Calculated properties

| Crystal | Symmetry | Case | Theory | Remark | Result | measured |
|---|---|---|---|---|---|---|
| iron trigallide | P4_2/mnm | - | PBE | - | a 6.266 Å; lattice parameter c 6.566 Å; density ρ 6.827 g/cm3; average nearest-neighbor distance ⟨dNN⟩ 2.382 Å; shortest Ga–X distance (X in the first shell) 2.366 Å; maximum distance from Ga to its first-shell neighbors 2.499 Å | a = 6.265, c = 6.559 Å (295 K, X-ray powder diffraction) |
| HgZnSSe | R3m | -3.6% uniaxial strain along [0001] | Stillinger-Weber (force field) | without LO-TO splitting | highest Γ-point phonon frequency 427 1/cm | - |
| niobium dioxide | Fm-3m | at 6 GPa | PBE | - | D(E) averaged from about 0.2 eV below to about 0.2 eV above EF 1.164 states/eV per atom; avg. Fermi velocity vF 1.883 10⁵ m/s | - |
| molybdenum | - | - | r2SCAN | - | D(E) averaged from about 0.2 eV below to about 0.2 eV above EF 0.567 states/eV per atom; avg. Fermi velocity vF 8.304 10⁵ m/s | - |
| SnBiSbS4 | - | sheet | HSE06 | - | theoretical minimum vertical band gap 1.138 eV | - |
| ordered Ta0.5Nb0.5Co2 | P-6m2 | - | PBEsol | - | D(E) averaged from about 0.4 eV below to about 0.4 eV above EF 1.386 states/eV per atom; spin polarization around the Fermi energy -8.93 %; largest atomic spin magnetic moment 0.776 Bohr magnetons | - |
| Ba5MoCr4O15 | Amm2 | - | PBE+U | - | ΔHf -2.62 eV atom⁻¹ | - |
| Li2TaSbO6 | R-3 | - | HSE06@PBE | - | theoretical band gap 4.77 eV | - |
| PdSn4 | Ccce | - | PET-OMat-S (machine-learned potential) | - | ΔHf -0.24 eV atom⁻¹ | formation enthalpy -135 kJ/mol |
| tin dioxide | P4_2/nmc | - | HSE06 | - | theoretical band gap 2.10 eV | SnO2 (rutile, P42/mnm): band gap 3.7 eV |
| Li2HfO3 | C2/m | +3% biaxial strain in the (001) plane, other dimensions held | LDA | - | elastic strain energy 19.36 meV/atom; mean biaxial stress (tension positive) 9.903 GPa | - |
| ordered MnP0.5As0.5 | Pmn2_1 | +1.5% biaxial strain in the (001) plane | PBEsol | - | mean atomic volume 12.8 Å3/atom | - |
| CuCo2GaO4 | C2/m | +2.4% biaxial strain in the (100) plane, other dimensions held | PBE | - | D(E) averaged from about 0.2 eV below to about 0.2 eV above EF 0.254 states/eV per atom | - |
| ordered Sc0.6In0.2Al0.2N | R3m | -2% uniaxial strain along [1-100] | PBE | - | theoretical band gap 0.89 eV | - |
| Nb6Fe7 μ phase | - | - | PBEsol | - | D(E) averaged from about 0.4 eV below to about 0.4 eV above EF 1.163 states/eV per atom; spin polarization around the Fermi energy -5.66 %; largest atomic spin magnetic moment 1.427 Bohr magnetons | - |
| gamma-germanium nitride | - | - | PBE | - | lowest zone-center optical phonon frequency (negative if imaginary) 144.4 1/cm; mean high-frequency relative permittivity 7.058; mean long-wavelength refractive index 2.657; optical birefringence (extraordinary minus ordinary) 0.000 | refractive index 2.4 (Brillouin scattering combined with laser ultrasonics) |